First-principles data

r²SCAN+rVV10 gives Gd-doped rocksalt Al0.83Sc0.17N with 8.33% of the cation sites substituted (σ = 0, single SQS configuration, Al36Sc8Gd4N48) (remark: not checked against measurements) a unit-cell parameter a of 4.233 Å.
As measured, LaNi2 (Fd-3m) has a = 7.387 Å (diffraction). r2SCAN predicts that C15 LaNi2 (Fd-3m) has an a-axis lattice constant of 7.311 Å.
r²SCAN+rVV10 gives MgO:Be (rock salt, 4 Be_Mg in 16 f.u.) (one quasi-random cell, (001) film clamped to the lattice of VN, space group P1, pseudocubic axes a ≤ b) (remark: not checked against measurements) a cell parameter a of 4.082 Å, a b-axis lattice constant of 4.090 Å, a unit-cell dimension c of 4.222 Å, a formula-unit volume of 17.61 Å3 and a maximum lattice angle deviation from 90° of 1.5 degrees.
LDA gives rs-Al0.75Sc0.25N doped with 12.5 cat.% Ca and compensated by V_N on 4.17% of the N sites (σ = 0, single SQS configuration, Al30Sc12Ca6N46) (remark: not checked against measurements) a unit-cell parameter a of 4.242 Å.
r²SCAN+rVV10 gives a Ruddlesden-Popper Sr2TiO4 supercell (4 f.u.) in which Zr replaces 2 of the Ti atoms (lowest arrangement found, stress-free, space group P21/c, the ideal Ruddlesden-Popper cell's axes a ≤ b) (remark: not checked against measurements) a cell parameter a of 3.997 Å, a b-axis lattice constant of 3.997 Å, a unit-cell dimension c of 12.598 Å, a formula-unit volume of 100.63 Å3, an average bond angle at the anions bridging octahedra of 174.9 degrees and a maximum lattice angle deviation from 90° of 0.1 degrees.
When LiAu3Sn4 (P63mc) is measured, a = 4.483, c = 20.557 Å (diffraction). r2SCAN gives LiAu3Sn4 (P63mc) an a-axis lattice constant of 4.520 Å and a cell length c of 20.722 Å.
r2SCAN gives La-doped zinc-blende Al0.67Sc0.33N (8.33% of cations replaced) (σ = 0, single SQS configuration, Al28Sc16La4N48) (remark: not checked against measurements) a unit-cell parameter a of 4.632 Å.
In experiments on BaMg4Ge3 (P4/mmm), a = 4.633 Å. r2SCAN gives BaMg4Ge3 (P4/mmm) an a-axis lattice constant of 4.630 Å and a cell length c of 8.739 Å.
LDA gives polar orthorhombic (Pca21) Hf0.5Zr0.5O2 (film orientation (001), +3% biaxial strain, Hf16Zr16O64 simulation cell, one quasi-random structure) (remark: not checked against measurements) a unit-cell parameter a of 5.354 Å, a b lattice parameter of 5.147 Å and a cell length c of 4.920 Å.
r²SCAN+rVV10 gives La-doped rocksalt Ga0.75Sc0.25N with 2.08% of the cation sites substituted (σ = 0, single SQS configuration, Ga35Sc12LaN48) (remark: not checked against measurements) a unit-cell parameter a of 4.322 Å.
LDA gives zinc blende Al0.83Sc0.17N with Gd on 2.08% of the cation sites (stress-free, one quasi-random Al39Sc8GdN48 cell) (remark: not checked against measurements) a unit-cell parameter a of 4.438 Å.
LDA predicts that Sc-doped wurtzite GaN with Sc on 50% of cation sites (film orientation (0001), -2% biaxial strain, Ga24Sc24N48 simulation cell, one quasi-random structure) (remark: not checked against measurements) has a unit-cell parameter a of 3.291 Å and a cell length c of 5.183 Å.
r²SCAN+rVV10 predicts that Si-doped polar orthorhombic Hf0.5Zr0.5O2 (Pca2₁) with Si on 6.25% of cation sites (film orientation (111), 0% biaxial strain, Hf15Zr15Si2O64 simulation cell, one quasi-random structure) (remark: not checked against measurements) has a unit-cell parameter a of 5.276 Å, a b lattice parameter of 5.029 Å and a cell length c of 5.039 Å.
LDA gives a (110) superlattice of rutile TiO2 and SiO2 (3 and 1 cation planes in turn, stress-free, space group Pmmm, the ideal rutile cell's axes a ≤ b) (remark: not checked against measurements; functionals give different space groups) a cell parameter a of 4.477 Å, a b-axis lattice constant of 4.477 Å, a unit-cell dimension c of 2.853 Å, a formula-unit volume of 28.60 Å3 and a maximum lattice angle deviation from 90° of 0.2 degrees.
r2SCAN predicts that wurtzite AlN alloyed with Zn and Hf at 16.7% and 16.7% of the cation sites, respectively (film orientation (0001), -1% biaxial strain, Al32Zn8Hf8N48 simulation cell, one quasi-random structure) (remark: not checked against measurements) has a unit-cell parameter a of 3.186 Å and a cell length c of 5.111 Å.
r2SCAN gives LaRh2Si2 (I4/mmm) an a-axis lattice constant of 4.123 Å and a cell length c of 10.361 Å.